strontium gallium tantalate in P4/mcc
functional: PBEsol
cell volume per atom: 12.3 Å3/atom
expt.: Sr2GaTaO6 (I4/m): volume = 12.27 Å³/atom (298 K, diffraction)

GeO6SiSn in P1
functional: rigid-ion Morse (force field)
cell volume per atom: 16.2 Å3/atom

MoReS2Se2 in Cm
functional: rev-vdW-DF2
cell volume per atom: 19.1 Å3/atom

InGaAl2SiO8 in Cm
functional: SevenNet-0 (machine-learned potential)
cell volume per atom: 10.8 Å3/atom

AlCN3Nb3 in Pmm2
functional: MACE-MPA-0 (machine-learned potential)
cell volume per atom: 10.7 Å3/atom

tantalum diarsenide in C2/m
functional: PET-OMAD-S (machine-learned potential)
cell volume per atom: 17.7 Å3/atom

Pb3Si2C in I-4m2
functional: MACE-MPA-0 (machine-learned potential)
cell volume per atom: 25.8 Å3/atom

CoNiSi2 in Pmc21
functional: PBE
cell volume per atom: 12.0 Å3/atom